{"formula": "Cu3TaS2Te2", "sg": "#35", "case": "pressure: 2 GPa", "xc": "CHGNet 0.3.0 (machine-learned potential)", "volume per atom [Å³ per atom]": 21.9}
{"formula": "Ta3Cu", "sg": "#123", "xc": "LDA", "volume per atom [Å³ per atom]": 15.8}
{"formula": "Ta6As5P", "sg": "P-62m", "xc": "MS0", "volume per atom [Å³ per atom]": 16.8}
{"formula": "NaLi2Sb", "sg": "Amm2", "xc": "SevenNet-0 (machine-learned potential)", "volume per atom [Å³ per atom]": 29.9}
{"formula": "CdCu4S4Se", "sg": "R3m", "xc": "PBEsol", "volume per atom [Å³ per atom]": 18.6}
{"formula": "Fe2RuGa3", "sg": "#123", "xc": "HSE06", "remark": "doubtful: it relaxed to a cell whose proportions differ from the given one's by over 8%", "volume per atom [Å³ per atom]": 13.8}
{"formula": "La3YO", "sg": "Pm-3m", "xc": "MACE-MPA-0 (machine-learned potential)", "volume per atom [Å³ per atom]": 27.9}
{"formula": "ZrPtGa5", "sg": "#123", "xc": "PBEsol", "volume per atom [Å³ per atom]": 17.1}
{"formula": "TiRuCN", "sg": "#166", "xc": "PBEsol", "volume per atom [Å³ per atom]": 9.7}
{"formula": "ordered Sn0.3Si0.7", "sg": "#119", "xc": "MACE-MPA-0 (machine-learned potential)", "volume per atom [Å³ per atom]": 24.2}
{"formula": "ZrPdCuSn", "sg": "F-43m", "xc": "PET-MAD-S 1.6 (machine-learned potential)", "volume per atom [Å³ per atom]": 17.2}
{"formula": "ordered Ge2.5Si0.5N4", "sg": "#216", "xc": "PET-OMat-S (machine-learned potential)", "volume per atom [Å³ per atom]": 9.9}
{"formula": "Cs2RbKCl2F2", "sg": "P2/m", "xc": "PBEsol+D3(BJ)", "volume per atom [Å³ per atom]": 30.2}
{"formula": "LaScO3", "sg": "P63/mmc", "xc": "vdW-DF3-opt2", "volume per atom [Å³ per atom]": 15.0, "lab value": "LaScO3 (Pnma): volume 13.31 Å³/atom (diffraction)"}
{"formula": "AlScZr2", "sg": "#99", "xc": "r2SCAN", "volume per atom [Å³ per atom]": 21.6}
{"formula": "Cu2ZnI4", "sg": "#111", "xc": "PET-OMat-S+D3(BJ) (machine-learned potential)", "volume per atom [Å³ per atom]": 29.7}